Calculated properties

[r2SCAN] Ca2ZrTe4 in Cmmm: formation energy = -1.51 eV/atom
[r²SCAN+rVV10] ReO2Cl2 in I4/mmm: formation energy = -1.35 eV/atom
[PBE] Pd6Pt2Se in Cmmm: net magnetic moment = 0.00 μB/atom
[r²SCAN+rVV10] Ca2AgBi in P21/m: bulk modulus = 42 GPa
[r²SCAN+U] NiF3 in P6/mmm: net magnetic moment = 0.25 μB/atom
[r2SCAN] SrNiO3 in R-3m: net magnetic moment = 0.00 μB/atom
[r²SCAN+U fit to orders] CrF3 in R-3c, transition: Néel: Curie-Weiss temperature by the fit to orders = -24 K, magnon bandwidth by the fit to orders = 6 meV, magnon speed by the fit to orders = 1.8 km/s; vs expt.: Curie-Weiss temperature = -125 K (rhombohedral)
[r²SCAN+rVV10] Cs2SrSn4Se10 in P1: volume = 34.5 Å³/atom
[an optimally tuned hybrid (PBE-based)] Tl3TaS4 in I-43m: tuned share of exact exchange at short range = 21.7 %, spread of the Wannier function that it's tuned on = 2.99 Å²
[HSE06] CsSnBr3 in Pna2_1: calculated least direct gap = 1.21 eV
[PBE] Zr2PdAu3Zn2 in P-4m2: density = 11.77 g/cm³, cohesive energy = 3.95 eV/atom, states at Fermi level = 0.64 per eV per atom
[r2SCAN] ZnTaWO6 in Cmmm: volume = 11.2 Å³/atom
[r²SCAN+rVV10] full-Heusler Ba2AuSb: volume = 34.5 Å³/atom
[r2SCAN] TaVRe in I4mm: net magnetic moment = 0.00 μB/atom
[HSE06] Ba2PbSnO6 in Fm-3m: calculated least direct gap = 0.88 eV
[r2SCAN] BaMgAs in I4/mmm: density = 4.63 g/cm³, energy above competing phases = 109 meV/atom, states at Fermi level = 0.12 per eV per atom
[r2SCAN] OsO2 in P2_1/c: formation energy = -1.04 eV/atom; vs expt.: OsO2 (P42/mnm): formation enthalpy = -295.8 kJ/mol, or -1.022 eV/atom (298.15 K, solid-electrolyte emf with DSC heat capacity)
[r²SCAN+rVV10] FeH(OH)F2·H2O in Cm: density = 2.67 g/cm³, cohesive energy = 3.87 eV/atom
[r2SCAN] NaAgMnTe2 in Fdd2: calculated band gap = 1.94 eV
[r²SCAN+rVV10] LiBO2 in Aem2: calculated band gap = 6.20 eV; vs expt.: LiBO2 (P21/c): optical gap = 7.56 eV (vacuum-UV transmission cutoff)
[r2SCAN] MnCo3Ge2 in P-3m1: volume = 11.7 Å³/atom
[r2SCAN] CsRbPtHg in F-43m: net magnetic moment = 0.00 μB/atom
[r²SCANh] Ni2MnCl6 in Pnnm: band gap by r2SCANh = 2.91 eV, excess of the least direct gap over the band gap by r2SCANh = 0.02 eV
[r2SCAN] Fe2CrVO6 in R3: volume = 9.9 Å³/atom
[r²SCAN+rVV10] AcRhP in P63/mmc: net magnetic moment = 0.00 μB/atom
[r²SCAN+rVV10] SrScF5 in C2/c: formation energy = -4.24 eV/atom
[PBE] ScPtSi in P-62m, compare: structure: volume in PBE = 16.43 Å³ per atom, formation energy in PBE = -1.147 eV per atom
[PBE] Cs2Pt in P4_2/mnm: volume = 55.0 Å³/atom
[PBE] KClO4 in I41/amd: density = 2.15 g/cm³, energy above competing phases = 57 meV/atom, cohesive energy = 3.08 eV/atom; vs expt.: KClO4 (rhombic, Pnma): density = 2.52 g/cm³ (283 K)
[PBEsol] TiV2S4 in C2/m: calculated band gap = 0.00 eV
[PBE] SbAsO3 in P2_1/c: density = 3.89 g/cm³, energy above competing phases = 27 meV/atom, cohesive energy = 4.23 eV/atom
[PBEsol, at 300 K with vibrations] SrAs2O6 in P-31m: volume at 300 K with vibrations by PBEsol = 12.60 Å³ per atom